1. rhombohedral Ba<sub>2</sub>BiTaO<sub>6</sub>: DD-RSH-CAM with spin-orbit coupling calculated band gap 3.70 eV [expt.: Ba2BiTaO6 (R-3): band gap 3.2 eV (film, 40 nm, optical absorption)]
2. rhombohedral Co<sub>3</sub>Ni<sub>2</sub>Be<sub>4</sub>P (No. 166): r²SCAN calculated band gap 0.00 eV
3. hexagonal CaNiAs (No. 194): r²SCAN calculated band gap 0.00 eV
4. cubic sodium hexafluoroaluminate (Na<sub>3</sub>AlF<sub>6</sub>) (No. 225): r²SCAN0 calculated band gap 9.76 eV
5. hexagonal Ba<sub>3</sub>Dy<sub>2</sub>O<sub>3</sub>(BO<sub>3</sub>)<sub>2</sub> (No. 194): HSE (remark: 4f levels left out) calculated band gap 4.83 eV
6. Na2MnI4 (Pbam): r²SCAN+U+rVV10 calculated band gap 3.28 eV
7. monoclinic Li<sub>4</sub>AgCl<sub>5</sub> (No. 4): HSE calculated band gap 5.32 eV
8. monoclinic Cs<sub>3</sub>Cu<sub>7</sub>Se<sub>6</sub> (No. 8), treated as non-magnetic: r²SCAN+rVV10 calculated band gap 0.00 eV
9. monoclinic RbNaCd<sub>3</sub>O<sub>4</sub> (No. 8): HSE calculated band gap 1.78 eV
10. KSiON (Pca21): HSE calculated band gap 5.64 eV
11. orthorhombic Cs<sub>2</sub>Au<sub>2</sub>ICl<sub>5</sub> (No. 25): HSE calculated band gap 0.62 eV
12. Ba2MgUO6 (Fm-3m): HSE calculated band gap 3.94 eV
13. Ba2PtHfO6 (Fm-3m): HSEsol calculated band gap 3.63 eV
14. rhombohedral Ca<sub>4</sub>Mg<sub>4</sub>Co<sub>3</sub>H<sub>19</sub> (No. 146): an optimally tuned hybrid calculated band gap 1.53 eV
15. BiNbO4 (I41/a): HSE calculated band gap 3.96 eV [expt.: BiNbO4 (phase not stated): band gap 3.5 eV]
16. tetragonal CuZn<sub>2</sub>AlSe<sub>4</sub> (No. 121): DD-r²SCANH with spin-orbit coupling calculated band gap 2.48 eV